PtTi2Ba4O10 [Cmce, #64]; DFT-PBE; ΔE_f -2.63 eV per atom
Al2NP [P3m1, #156], (11-20) face, 7.0 Å film; DFT-r2SCAN; mean NN distance 1.956 angstrom; slab thickness between the outermost nuclei 6.316 angstrom; closest atom–atom distance 1.799 angstrom
copper indium selenide (CuInSe2) [R3m, #160], (11-20) face, 6.1 Å film; DFT-PBE; VBM depth below vacuum 4.98 eV; vs experiment: CuInSe2 (I-42d): ionisation energy 5.65 eV (single crystal, (011) face, photoelectron spectroscopy)
Al2CuAg [Cm, #8]; PET-OMAD-S (machine-learned potential); incompressibility 104 GPa
HfTiO4, (100) film, about 8 Å thick, with S for the outermost O; DFT-PBEsol; electron affinity (EA) 4.47 eV
In4SbAsP2 [P-42m]; DFT-HSE06 (remark: doubtful: it includes the strain energy of another functional's geometry); mixing enthalpy with respect to P-43m In4AsP3 and P-43m In4Sb3As 31.27 meV/atom
Sn8AuPd [C222, #21]; PET-MAD-S 1.6 (machine-learned potential) (remark: without LO-TO splitting); maximum zone-center phonon frequency (no LO-TO splitting) 141 cm⁻¹
strontium iron arsenide (SrFe2As2) [I4/mmm, #139], (101) face, 7.5 Å film; DFT-PBE; work function Φ 3.98 eV
BaSeO4 [Pnma], (100) surface, 4.6 Å film; LAK; electron affinity (EA) 2.70 eV
ScBN2 [C2/m, #12], (001) face, 4.9 Å film; DFT-PBE; electronic DOS in a window of about ±0.2 eV centered on the Fermi energy 0.152 states/eV per atom
VHfS4 [P2/m]; DFT-PBE (remark: doubtful: it includes the strain energy of another functional's geometry); ΔE_f -1.22 eV per atom
SnZnSc2O6 [R3, #146], vanadium-for-Sn substitution, 1 in 4; DFT-PBEsol; net spin magnetic moment per cell 1 μ_B; maximum local spin moment 0.918 μ_B
GeSb2SeTe3 [R3m], sheet, 1 layer; DFT-HSE06; calculated band-gap energy 0.37 eV
In2GaSn3 [I-4m2]; DFT-PBE; volume 26.9 Å³/atom
CdPbSSe [P3m1, #156], Tl-for-Cd substitution, 1 in 9; SevenNet-l3i5 (machine-learned potential) (remark: doubtful: it includes the strain energy of another functional's geometry); substitution energy 0.78 eV
Pt2S2SeTe [Cm], (010) surface, 3.8 Å film; DFT-r2SCAN (remark: doubtful: it includes the strain energy of another functional's geometry); surface energy γ 0.59 J/m²